DFT results

GaAlSb2 (Pmm2) was studied in LDA (remark: doubtful), where its CBM effective mass equals 0.14 m₀.
Y2AgO2 (I4/mmm, no. 139) was studied in LDA, where its average DOS within approximately ±0.2 eV of the Fermi level equals 0.199 states/eV per atom.
Within PBEsol, CuAu2Zn (P4/mmm) is found to have a volume per atom of 14.7 Å³ per atom.
Within HSE06, Cd3SSeTe (Cm, no. 8) is found to have a CBM effective mass of 0.12 m₀.
PdO2F2 (P-1, no. 2) was studied in vdW-DF-cx, where its calculated minimum vertical band gap equals 1.030 eV.
Within MACE-MPA-0 (machine-learned potential), CuAl2-type Ta2Ni is found to have a volume per atom of 15.7 Å³ per atom. Experimentally, it has a volume of 15.69 Å³/atom (diffraction).
Lu6NbO12 (R-3, no. 148) was studied in MACE-MPA-0 (machine-learned potential), where its compression modulus equals 153 GPa.
ZnCuSn2P3Sb (P1, no. 1) was studied in PBEsol, where its ΔE_f equals -0.05 eV atom⁻¹.
Within r2SCAN, YInSc2Ga2N6 (Cm, no. 8) (on the lattice of YInSc2Al2N6) (remark: without LO-TO splitting) is found to have a maximum zone-center phonon frequency (no LO-TO splitting) of 677 cm^-1.
Within rev-vdW-DF2, ordered Zn0.5Cd0.5At2 (I-4, no. 82) (1 + 1 superlattice) (remark: doubtful: the pseudopotential, basis or grid may have caused an error) is found to have a frequency of the highest optical mode at Γ in the computed cell of 136.1 cm^-1.
InAl3N3As (P3m1, no. 156) was studied in r2SCAN, where its ΔE_f equals -0.68 eV atom⁻¹.
Within PBEsol, ordered Hg0.125Zn0.875S0.75Te0.25 (P3m1, no. 156) is found to have a volume per atom of 22.0 Å³ per atom.